DFT results

| compound | symmetry | system | theory | remark | result | experiment |
|---|---|---|---|---|---|---|
| Sr<sub>4</sub>CaB<sub>3</sub>N<sub>6</sub> | Im-3m, #229 | - | MS-B86bl | - | N(E) within ~0.4 eV of E<sub>F</sub> 0.388 states/eV per atom | - |
| InSb<sub>2</sub>Te<sub>2</sub>Se<sub>2</sub> | P2/m, #10 | - | rev-vdW-DF2 | - | density ρ 6.258 g/cm3; mean NN distance 2.918 Å; length of lattice vector a 7.245 Å; unit-cell parameter b 4.234 Å; c lattice constant 13.61 Å; cell angle beta (conventional cell) 101.2 degrees | - |
| Pb<sub>5</sub>STe<sub>4</sub> | R-3m, #166 | (11-20) surface plane, slab thickness = 4.5 Å | r²SCAN | - | EA 3.37 eV | - |
| titanium tungsten niobium oxide (TiW<sub>2</sub>NbO<sub>8</sub>) | Imm2, #44 | (010) surface plane, slab thickness = 3.4 Å | r²SCAN | - | γ<sub>surf</sub> 1.24 J m⁻² | - |
| Cs-K-In-Pb compound CsKIn<sub>2</sub>Pb<sub>2</sub> | P4mm, #99 | neutral cesium-on-potassium antisite defect (CsK), supercell size: 24 atoms, reference: pure elements | r²SCAN | - | defect formation enthalpy ΔH<sub>f</sub> -0.07 eV | - |
| titanium arsenide (Ti<sub>2</sub>As) | I4/mmm, #139 | - | r²SCAN | - | N(E) within ~0.2 eV of E<sub>F</sub> 0.641 states/eV per atom | - |
| K2H2MnOF5 | P21/m | S substituting for O, 1 in 4 | GGA-PBEsol | not the ground state | total spin magnetic moment of the cell 16 μ_B; maximum local spin moment 3.329 μ_B | - |
| magnesium cadmium zinc oxide (Mg<sub>6</sub>CdZnO<sub>8</sub>) | C2/m, #12 | neutral oxygen monovacancy (VO) (site 3 of 4), supercell size: 32 atoms, reference: pure elements | LDA | doubtful: it includes the strain energy of another functional's geometry | defect formation enthalpy ΔH<sub>f</sub> 4.62 eV | - |
| strontium silver vanadium telluride (SrAgVTe<sub>3</sub>) | P2<sub>1</sub>/m, #11 | (010) surface plane, slab thickness = 4.2 Å | GGA-PBEsol | - | N(E) within ~0.2 eV of E<sub>F</sub> 0.443 states/eV per atom; spin polarization around the Fermi energy 100 %; maximum local spin moment 1.956 μ_B | - |
| Sn<sub>2</sub>GeSi<sub>9</sub> | P3m1, #156 | - | LDA | - | N(E) within ~0.4 eV of E<sub>F</sub> 0.116 states/eV per atom | - |
| TaRu2In | Fm-3m | (110) surface, 8.9 Å film | r²SCAN | - | electron work function 4.48 eV | - |
| Rb2HOCl | P21/m | (100) surface, 12.5 Å film | HSE | - | separation of the film's two opposite outermost atomic planes 10.32 Å; shortest interatomic distance d<sub>min</sub> 0.964 Å | - |
| TlCdSbCl<sub>6</sub> | P312, #149 | (11-20) surface plane, slab thickness = 10.2 Å | HSE | - | calculated electronic band gap 4.30 eV | - |
| tetragonal AgInS<sub>2</sub> | - | zirconium-for-silver substitution (ZrAg), on 1 of 10 sublattice sites | r²SCAN | doubtful: the moment doesn't fit the electron count, so bands are partly filled on this k-mesh | total spin magnetic moment of the cell 2.037 μ_B; maximum local spin moment 0.892 μ_B | - |
| TiNb3Co8Al4 | Pm-3m | - | MACE-MPA-0 (machine-learned potential) | - | average volume per atom 12.8 Å^3/atom | - |
| Zr-Ga compound Zr<sub>2</sub>Ga | I4/mcm, #140 | - | MACE-MPA-0 (machine-learned potential) | - | average volume per atom 20.3 Å^3/atom | volume = 20.39 Å³/atom (diffraction) |
| magnesium cadmium zinc oxide (MgCd<sub>2</sub>Zn<sub>3</sub>O<sub>6</sub>) | P31m, #157 | - | HSE | - | calculated electronic band gap 2.26 eV | - |
| Rb2GeBr2I2 | I4/mmm | (001) surface, 9.1 Å film | HSE | - | EA 3.30 eV | - |
| Ti-In-Ga compound Ti<sub>2</sub>InGa | P4/mmm, #123 | neutral oxygen interstitial (O<sub>i</sub>), 32-atom host supercell | HISS | - | N(E) within ~0.4 eV of E<sub>F</sub> 0.438 states/eV per atom | - |
| iron cobalt boride (FeCo<sub>2</sub>B) | Pnma, #62 | (010) surface plane, slab thickness = 13.0 Å | r²SCAN | - | net magnetic moment μ 1.43 Bohr magnetons per atom | - |
| Pb<sub>7</sub>SnSe<sub>3</sub>Te<sub>5</sub> | P1, #1 | indium-for-lead substitution (InPb) (site 2 of 7), on 1 of 14 sublattice sites | HSE | - | calculated maximum gap around the Fermi energy 0.208 eV; calculated E<sub>gap</sub> (HOMO-LUMO) 0.000 eV | - |
| KCO<sub>2</sub>H | Cmcm, #63 | (010) surface plane, slab thickness = 10.2 Å | BLYP | - | EA 2.02 eV | - |
| ScSiGeTaO8 | I-4m2 | Nb substituting for Ta, 1 in 4 | GGA-PBEsol | - | substitution energy 0.64 eV | - |
| W-Pt compound WPt<sub>12</sub> | Im-3, #204 | (001) surface plane, slab thickness = 7.4 Å | HSE | - | calculated electronic band gap 0.00 eV | - |
| Cd<sub>2</sub>Ge<sub>2</sub>P<sub>3</sub>As | C2, #5 | - | GGA-PBEsol | - | CBM effective mass 0.05 m0 | - |
| In<sub>6</sub>GaP<sub>5</sub>As<sub>2</sub> | Cm, #8 | tellurium-for-arsenic substitution (TeAs) (site 1 of 2), on 1 of 6 sublattice sites | r²SCAN | - | length of lattice vector a 7.267 Å; unit-cell parameter b 4.196 Å; c lattice constant 24.22 Å; average distance from the dopant site to its 4 nearest neighbors 2.869 Å; lattice volume change on a per-atom basis 2.000 % | - |
| iron cobalt nickel boride (FeCoNiB<sub>3</sub>) | Cm, #8 | neutral boron monovacancy (VB) (site 4 of 6), supercell size: 36 atoms, reference: pure elements | N12 | doubtful: it includes the strain energy of another functional's geometry | defect formation enthalpy ΔH<sub>f</sub> 1.31 eV | - |
| Cu<sub>4</sub>C<sub>4</sub>N<sub>4</sub>SeS<sub>3</sub> | Cm, #8 | - | r²SCAN | - | calculated electronic band gap 2.16 eV | - |
| BeZn<sub>3</sub>SeTe<sub>3</sub> | Cm, #8 | - | PBEsol+D3(BJ)+U | - | CBM effective mass 0.15 m0 | - |
| Y2TeS | P63/mmc | neutral S vacancy, 32-atom cell | r²SCAN | - | N(E) within ~0.4 eV of E<sub>F</sub> 0.427 states/eV per atom | - |
| triclinic La<sub>2</sub>W<sub>2</sub>O<sub>9</sub> | - | strontium-for-lanthanum substitution (SrLa) (site 2 of 2), on 1 of 4 sublattice sites | HSE | - | length of lattice vector a 7.083 Å; unit-cell parameter b 7.337 Å; c lattice constant 7.341 Å; average distance from the dopant site to its 9 nearest neighbors 2.637 Å; lattice volume change on a per-atom basis 0.994 % | - |
| D019 WIr<sub>3</sub> | - | platinum-for-tungsten substitution (PtW), on 1 of 6 sublattice sites | GAM | doubtful: it includes the strain energy of another functional's geometry | substitution energy 1.88 eV | - |